Formula, Symmetry, System, Theory, Remark, Result, measured
tetragonal hafnium silicon selenide (HfSiSe), P4/nmm, +1% biaxial strain in the (100) plane, r²SCAN, -, lowest optical-branch frequency at the BZ center (negative for an imaginary mode) 90.48 1/cm, -
triclinic C8H12S4, P-1, at 1.5 GPa, HSE06+D3, -, mean atomic volume 10.1 Å³/atom, -
orthorhombic CuGa2Sc, Cmcm, -, GGA-PBEsol, -, Debye temperature ΘD from the average sound velocity 400.5 K, -
PtCu6Ge, P-6m2, -, SevenNet-l3i5 (machine-learned potential), -, formation enthalpy -0.06 eV/atom, -
orthorhombic MoO8V2, Cmm2, +2% biaxial strain in the (010) plane, HSE, -, calculated smallest valence-to-conduction band gap at the same k-point 2.583 eV, -
hexagonal C2GaSnV4, P-6m2, -, LDA, -, electronic DOS in a window of about ±0.2 eV centered on the Fermi energy 0.644 states/eV per atom, -
orthorhombic zinc silicon phosphide (ZnSiP2), Pna21, -, GGA-PBEsol, -, calculated E_gap 1.35 eV, "ZnSiP2 (I-42d): band gap = 2.08 eV (300 K, pseudodirect, reflectance spectra)"
V2RhPt, Cmmm, -, HSE, -, electronic DOS in a window of about ±0.2 eV centered on the Fermi energy 0.577 states/eV per atom; avg. Fermi velocity vF 6.247 10⁵ m/s, -
orthorhombic Au3Ba8Cu3Zn2, Fmm2, Fmm2 order with 100% unlike pairs, r²SCAN, -, electronic DOS in a window of about ±0.4 eV centered on the Fermi energy 0.750 states/eV per atom, -
rhombohedral CrF6Ni, R-3, "-3% biaxial strain in the (0001) plane, other dimensions held", HSE, -, calculated E_gap 2.65 eV, -
orthorhombic Pt5Rh, Cmmm, on the lattice of RhRu5, PET-OMat-S (machine-learned potential), -, B0 406 GPa, -
tetragonal FeSn4, P4/mcc, -, HSE, doubtful: it includes the strain energy of another functional's geometry, formation enthalpy 0.35 eV/atom, -
rhombohedral Al3BPSb3, R3m, -, PET-OMAD-S (machine-learned potential), without LO-TO splitting, highest-frequency Γ mode without LO–TO splitting 565 1/cm, -
tetragonal lithium orthoniobate (Li3NbO4), I4/mmm, -, evGW@r²SCAN, -, calculated E_gap 3.45 eV, -
orthorhombic CuO2Sr, -, +1% uniaxial strain along [010], r²SCAN, -, electronic DOS in a window of about ±0.2 eV centered on the Fermi energy 0.358 states/eV per atom; DOS spin polarization near EF -69.15 %; maximum site-projected spin moment 0.566 μB; E_strain 0.576 meV per atom; uniaxial stress (tension positive) 1.304 GPa, -
orthorhombic ClSeY, Pmmn, -, r²SCAN50, -, onset of the high-absorption region (α ≥ 10/μm) 6.471 eV; optical reflectivity at a wavelength of 589 nm 10.46 %; refractive index at 589 nm 1.956; k (589 nm) 0.000; refractive index at 193 nm 2.935; k (193 nm) 0.075, -
SbScSe3, -, "atomically thin sheet, -0.8% biaxial strain in its plane", HSE, doubtful, ionization potential (IP) 6.57 eV, -
monoclinic CsSe2Ti, C2/c, -, GGA-PBEsol, doubtful: the gap is so narrow that the bands may be inverted, CBM effective mass 1.64 m_0, -
KBrF6, R-3m, -, HSE, doubtful: it includes the strain energy of another functional's geometry, formation enthalpy -1.42 eV/atom, -
tetragonal GePt3Y, P4mm, -, rev-vdW-DF2, without LO-TO splitting, highest-frequency Γ mode without LO–TO splitting 292 1/cm, -
InGaS3, Cmc21, +0.5% uniaxial strain along [001], r²SCAN+D3(BJ), -, calculated E_gap 2.25 eV, unstrained InGaS3 (P61): band gap = 2.73 eV (imaging spectroscopic ellipsometry)
triclinic C26H8Br2F14N2O4, P-1, at 1 GPa, HSE06+D3, -, mean atomic volume 10.9 Å³/atom, "C26H8Br2F14N2O4 (P-1) at ambient pressure: volume = 11.57 Å³/atom (100 K, diffraction)"
rhombohedral Ag2Co2Cu3, R3m, -, PET-OMat-S (machine-learned potential), -, isotropic shear modulus μ (Hill approximation) 42.25 GPa; E_VRH 114.5 GPa; elastic stiffness c11 216.1 GPa; elastic stiffness c12 112.9 GPa; elastic stiffness c13 80.43 GPa; elastic stiffness c33 207.9 GPa, -
MnFe5Al4, P4/mmm, -, HISS, doubtful: it relaxed to a cell whose proportions differ from the given one's by over 8%, mean atomic volume 13.9 Å³/atom, -